formula, space group, case, theory, remark, result, experimental value
silicon-I, -, -, HSE06@PBE, -, calculated largest eigenvalue gap in the neighborhood of the Fermi level 1.281 eV; calculated ε(lowest unoccupied) − ε(highest occupied) 1.281 eV, band gap 1.14 eV (undoped)
SiC, P3m1, "P substituting for Si (site 4 of 5), 20% P", LAK, -, calculated largest eigenvalue gap in the neighborhood of the Fermi level 1.639 eV; calculated ε(lowest unoccupied) − ε(highest occupied) 0.000 eV, "undoped SiC (hexagonal, P63mc): band gap 3.0 eV (293 K)"
hexagonal cadmium telluride, -, "As_Te defect, substituted fraction x = 1/18", DFT (LDA), -, calculated largest eigenvalue gap in the neighborhood of the Fermi level 0.490 eV; calculated ε(lowest unoccupied) − ε(highest occupied) 0.000 eV, "CdTe (P63mc): band gap 1.47 eV (film, UV-Vis absorption)"
SbNbO₄, Pna2₁, -, HSE06@PBE, -, calculated largest eigenvalue gap in the neighborhood of the Fermi level 4.072 eV; calculated ε(lowest unoccupied) − ε(highest occupied) 4.072 eV, band gap 3.12 eV (powder)
CrF3, R-3c, "Fe substituting for Cr, 1 in 8", DFT-r2SCAN, -, calculated largest eigenvalue gap in the neighborhood of the Fermi level 1.090 eV; calculated ε(lowest unoccupied) − ε(highest occupied) 1.090 eV, -
InGaAl₄N₆ (indium gallium aluminum nitride), P3m1, "Ti_Al defect (site 3 of 4), substituted fraction x = 1/16", DFT-PBE, "doubtful: the moment doesn't fit the electron count, so bands are partly filled on this k-mesh", calculated largest eigenvalue gap in the neighborhood of the Fermi level 1.157 eV; calculated ε(lowest unoccupied) − ε(highest occupied) 0.000 eV, -
Ga₂AlP₃ (gallium aluminum phosphide), I-4m2, "Oᵢ× defect, 30-atom host supercell", PW91, -, calculated largest eigenvalue gap in the neighborhood of the Fermi level 1.625 eV; calculated ε(lowest unoccupied) − ε(highest occupied) 1.625 eV, -
ordered PbS₀.₂₅Se₀.₇₅, P4/mmm, "Se_S× defect, 32-atom host supercell", DFT-r2SCAN, -, calculated largest eigenvalue gap in the neighborhood of the Fermi level 0.585 eV; calculated ε(lowest unoccupied) − ε(highest occupied) 0.585 eV, -
HfSnGe₂O₈, C2, "Hᵢ× defect, 24-atom host supercell", DFT-PBE, -, calculated largest eigenvalue gap in the neighborhood of the Fermi level 2.217 eV; calculated ε(lowest unoccupied) − ε(highest occupied) 0.000 eV, -
silica, Ima2, -, HSE06@PBE, -, calculated largest eigenvalue gap in the neighborhood of the Fermi level 7.399 eV; calculated ε(lowest unoccupied) − ε(highest occupied) 7.399 eV, SiO2 (phase not stated): band gap 9.0 eV (indirect)
β-Si3N4, P63/m, "C substituting for N (site 2 of 2), 1 in 24", DFT-PBE, -, calculated largest eigenvalue gap in the neighborhood of the Fermi level 2.752 eV, undoped Si3N4 (amorphous): band gap 5.0 eV (298 K)
Na₄HgP₂ (sodium mercury phosphide), R-3m, "Se_P defect, substituted fraction x = 1/8", DFT (LDA), -, calculated largest eigenvalue gap in the neighborhood of the Fermi level 0.718 eV; calculated ε(lowest unoccupied) − ε(highest occupied) 0.000 eV, -